{"formula": "TlAg5Se3", "sg": "P4/nbm, #125", "case": "start: HSE06", "xc": "GW (G0W0 from HSE06)", "computed E_g [eV]": 0.45}
{"formula": "KVWBr6", "sg": "R3, #146", "xc": "r2SCAN+rVV10", "magnetic moment [μB/atom]": 0.00}
{"formula": "CsAuO", "sg": "Cmcm", "xc": "r²SCAN", "E_form [eV atom⁻¹]": -0.91}
{"formula": "Ti2PbC", "sg": "P6_3/mmc, #194", "xc": "r2SCAN+rVV10", "E_form [eV atom⁻¹]": -0.71}
{"formula": "Cu2FeI4", "sg": "I-42m, #121", "xc": "r2SCAN+rVV10", "spin polarisation of the current along its most favourable direction [%]": 0.0, "maximum altermagnetic splitting ΔE_max [eV]": 0.00, "mean altermagnetic band splitting [eV]": 0.000}
{"formula": "Rb3As7", "sg": "P21/m", "xc": "HSE", "computed E_g [eV]": 1.99}
{"formula": "Li3Mn2NbO6", "sg": "C2/m, #12", "xc": "r2SCAN+U", "band-edge d-orbital character (lesser of donor at the valence edge and acceptor at the conduction edge) [%]": 51}
{"formula": "delafossite CuRhO2", "sg": "R-3m", "case": "temperature: 300, doping: 21", "xc": "a constant relaxation time in r2SCAN", "Seebeck coefficient at 300 K and an electron concentration of 10²¹ cm⁻³ in the constant relaxation time approximation [uV/K]": -61, "S (p-type, 10²¹ cm⁻³, 300 K, constant τ) [uV/K]": 148}
{"formula": "Ga2SnS4", "sg": "P3m1, #156", "xc": "HSE", "computed smallest direct gap [eV]": 2.54}
{"formula": "Ru2SeS3", "sg": "P21", "xc": "r²SCAN", "mass per unit volume [g/cc]": 6.69, "energy relative to competing phases [meV per atom]": 25, "cohesive energy [eV atom⁻¹]": 4.63}
{"formula": "KFe4GaO8", "sg": "P3, #143", "xc": "r²SCAN", "E_form [eV atom⁻¹]": -1.75}
{"formula": "Fe2VSb3O12", "sg": "I41md", "xc": "r2SCAN+U", "mass per unit volume [g/cc]": 6.00, "energy relative to competing phases [meV per atom]": 1}
{"formula": "Sb4H3Cl9", "sg": "Pm, #6", "xc": "r2SCAN+D4", "E_form [eV atom⁻¹]": -0.73}
{"formula": "CeYCo6B4", "sg": "P6/mmm", "xc": "r²SCAN", "rigidity modulus [GPa]": 135, "Young's modulus [GPa]": 335}
{"formula": "TlCu2NbS4", "sg": "Ama2, #40", "xc": "HSE", "computed smallest direct gap [eV]": 2.35, "computed E_g (with SOC) [eV]": 2.18}
{"formula": "KAuSn2Sb", "sg": "I4mm, #107", "xc": "GGA-PBE", "volume per atom [Å3/atom]": 29.7}
{"formula": "rock-salt ErS", "xc": "r²SCAN", "mass per unit volume [g/cc]": 8.22, "DOS at the Fermi level [per eV per atom]": 0.41, "experiment": "density = 8.38 g/cm³"}
{"formula": "α-Ag3VO4", "xc": "GGA-PBE", "volume per atom [Å3/atom]": 15.4, "experiment": "volume = 14.58 Å³/atom (100 K, diffraction)"}
{"formula": "Sr3FeO5", "sg": "P-1, #2", "xc": "r2SCAN+U", "site magnetic moment (max.) [Bohr magnetons]": 3.04, "magnetization [T]": 0.00, "energy change from FM to the most stable non-FM ordering [meV per magnetic atom]": -5.3}
{"formula": "CaUAs2", "sg": "R-3m", "xc": "r²SCAN", "mass per unit volume [g/cc]": 6.77, "energy relative to competing phases [meV per atom]": -22, "cohesive energy [eV atom⁻¹]": 4.64}
{"formula": "NiTl7OF", "sg": "P-3m1", "xc": "r²SCAN", "magnetic moment [μB/atom]": 0.20}
{"formula": "CsPt2Te3", "sg": "R-3m, #166", "xc": "HSE", "computed E_g [eV]": 1.11}
{"formula": "1T-ZrS2", "xc": "r2SCAN+D4", "magnetic moment [μB/atom]": 0.00}
{"formula": "Dy2Au3Si3", "sg": "Amm2, #38", "xc": "r²SCAN", "remark": "4f moments left out", "magnetic moment [μB/atom]": 0.00}